Calculated properties

Hf2TiS6 (C2/m) by HSE06 → theoretical band gap 1.3 eV
BaLa2HfO6, (001) surface slab, about 9 Å thick (on the ordered crystal's own axes) by HSE06@PBE → theoretical band gap 4.2 eV
WMo2S6 (Cm) by HSE06@PBE → theoretical band gap 1.3 eV
cadmium oxide (F-43m) by PW91 → theoretical band gap 0.0 eV [measured: CdO (phase not stated): band gap 0.84 eV (indirect)]
Ge2TeS, two-dimensional structure by PBE0@PBE → theoretical band gap 2.1 eV
SnZnSe2 (R3m), two-dimensional structure, 3 layers by HSE03 (remark: doubtful: the gap is so narrow that the bands may be crossed or inverted) → theoretical band gap 0.1 eV
W3Mo4 (C2/m), (110) slab, 8.6 Å film by r2SCAN → theoretical band gap 0.0 eV
CaGaGeH (P3m1), (11-20) slab, 10.4 Å film by r2SCAN → theoretical band gap 0.7 eV
CsKSe3 (Cm) by HSEsol → theoretical band gap 1.4 eV
orthorhombic NiGe (Pnma) by revPBE → theoretical band gap 0.0 eV
LaTaN2O (Fmmm), (110) slab, 5.6 Å film by PBEsol → theoretical band gap 2.0 eV [measured: bulk LaTaN2O (alloy, C2/m): band gap 1.9 eV (optical measurement)]
HfTiV2O8 (P1) by PBE+rVV10L → theoretical band gap 0.0 eV